DFT results

## KNi2Se2 (I4/mmm)
PBEsol results
volume: 19.2 Å³ per atom
measured: volume = 20.49 Å³/atom (diffraction)

## rhombohedral intermetallic SnBi₂ (R3̄m)
r2SCAN results
volume: 37.1 Å³ per atom